HfPt$_{2}$S$_{3}$Se$_{3}$ (No. 156) by PET-MAD-S 1.6+D3(BJ) (machine-learned potential) → average volume per atom 21.0 A^3/atom
Sr4MgZnSb4 (Cm), -0.75% biaxial strain in the (001) plane by r2SCAN → average volume per atom 33.2 A^3/atom
GaAl$_{2}$P$_{3}$ (No. 9), +1% uniaxial strain along [100] by SevenNet-0 (machine-learned potential) → average volume per atom 20.9 A^3/atom
fcc Rh, +1% biaxial strain in the (110) plane by SevenNet-0 (machine-learned potential) → average volume per atom 14.4 A^3/atom [lab value: unstrained Rh (Fm-3m): volume = 13.75 Å³/atom (diffraction)]
RbScGaF$_{7}$ (No. 38), -2.4% uniaxial strain along [001] by PBEsol → average volume per atom 13.3 A^3/atom
BaSr2O3 (Immm), Imm2 order by HSE06 → average volume per atom 18.5 A^3/atom
In7P4Sb3 (R3m) by MACE-MPA-0 (machine-learned potential) → average volume per atom 30.4 A^3/atom
BaNi$_{2}$Ge (No. 194) by PBEsol → average volume per atom 19.9 A^3/atom